First-principles data

DFT (r2SCAN) predicts that BaAg₅In (Pnma) has an average volume per atom of 22 Å3/atom.

r2SCAN+rVV10 gives a random alloy of AgInSeS (I-42d) an average volume per atom of 26 Å3/atom.

DFT (r2SCAN) gives Sr₃GeO₅ (P4/ncc) an average volume per atom of 15 Å3/atom.

DFT (r2SCAN) gives the random-alloy phase of Sr₄Ir₀.₇₅Rh₀.₂₅O₆ (R3̄c) an average volume per atom of 15 Å3/atom.

r2SCAN+rVV10 gives NdTe₂Se (Cmcm) an average volume per atom of 29 Å3/atom. Experimentally, it has a volume of 28.31 Å³/atom (diffraction).

DFT (r2SCAN) gives Ba₄SrO₅ (I4/m) an average volume per atom of 20 Å3/atom.

r2SCAN+rVV10 predicts that CdInSbTe (R3m) has an average volume per atom of 35 Å3/atom.

r2SCAN+rVV10 gives RhVTe₄ (Cm) an average volume per atom of 25 Å3/atom.

DFT (r2SCAN) gives Ta₄AlC₃ (P6₃/mmc) an average volume per atom of 13 Å3/atom. When it is measured, the volume is 12.64 Å³/atom (293 K, diffraction).

r2SCAN+rVV10 gives C₂H₅CuO₄P (P2₁/c) an average volume per atom of 10 Å3/atom. In experiments on C2H5CuO4P (P21/c), the volume is 10.53 Å³/atom (296 K, diffraction).

r2SCAN+rVV10 gives a random alloy of Bi2Te2Se0.6S0.4 (R-3m) an average volume per atom of 33 Å3/atom.

DFT (r2SCAN) gives La₁₁V₄O₂₆ (P1̄) an average volume per atom of 16 Å3/atom.

r2SCAN+rVV10 gives BaSrIrCu (R3m) an average volume per atom of 32 Å3/atom.

DFT (r2SCAN) gives the random-alloy phase of Ga₀.₉₃₈V₀.₀₆₂N (P6₃mc) an average volume per atom of 11 Å3/atom.

DFT (r2SCAN) predicts that α-CaAlF5 (C2/c) has an average volume per atom of 13 Å3/atom. In the lab, it shows a volume of 13.09 Å³/atom (diffraction).

DFT (r2SCAN) gives In6IrO12 (R-3) an average volume per atom of 12 Å3/atom.

r2SCAN+rVV10 gives CuAu-ordered InAlAs₂ an average volume per atom of 25 Å3/atom.

DFT (r2SCAN) gives the random-alloy phase of Cu₂Cd₀.₂₅Mg₀.₇₅SiSe₄ (Pmn2₁) an average volume per atom of 22 Å3/atom.

DFT (r2SCAN) predicts that the random-alloy phase of (W₀.₂₅Fe₀.₇₅)₂B (I4/mcm) has an average volume per atom of 10 Å3/atom.

DFT (r2SCAN) gives LuCoC (P4₂/mmc) an average volume per atom of 14 Å3/atom.

DFT (r2SCAN) predicts that Zn₄Se₃S (P4̄3m) has an average volume per atom of 22 Å3/atom.

DFT (r2SCAN) gives the random-alloy phase of SrHf₀.₂₅Ru₀.₇₅O₃ (I4/mcm) (remark: The cell didn't keep the structure that is given, since the atoms of one kind of site moved 0.23 Å together, so its values are those of a distorted form) an average volume per atom of 12 Å3/atom.

r2SCAN+rVV10 gives Tl₂PdI₄Br₂ (C2/m) an average volume per atom of 33 Å3/atom.

DFT (r2SCAN) predicts that fluorite-type SmH₂ has an average volume per atom of 13 Å3/atom. In experiments on it, the volume is 12.95 Å³/atom (diffraction).